Computed values

Crystal  Space group  System  Theory  Remark  Result  observed
Sc2CH2  I-4m2  -  vdW-DF-cx  -  volume per atom 16.8 Å³/atom  -
Mg3Hg2ZnS6  P3m1  -  rVV10+SOC  -  theoretical band gap 0.79 eV  -
Hf2MnCo  I4mm  -  SevenNet-l3i5 (machine-learned potential)  -  transverse wave speed cT in a polycrystalline solid 1.416 km s⁻¹; Debye temperature ΘD from the average sound velocity 191.4 K  -
TaPtGe  P4/nmm  -  LAK  -  density of states N(E) averaged over approximately EF ± 0.2 eV 0.642 states/eV per atom  -
V2InC  P63/mmc  +3% equibiaxial strain in (0001), other strain components zero  r²SCAN  -  ⟨dNN⟩ 2.284 angstrom; shortest In nearest-neighbour distance 2.974 angstrom; distance from In to its farthest first-shell neighbor 3.099 angstrom  -
Ca3SiO  Pm-3m  -  HSE06  -  theoretical smallest valence-to-conduction band gap at the same k-point 0.530 eV  Ca3SiO (Pnma): band gap 0.87 eV (powder, diffuse reflectance)
ZrTiCrN3  P3m1  -  MACE-MPA-0 (machine-learned potential)  not the ground state  elastic stiffness c44 130.2 GPa  -
Sc2In2GaN5  R3m  -  HSE06  -  theoretical smallest valence-to-conduction band gap at the same k-point 2.627 eV  -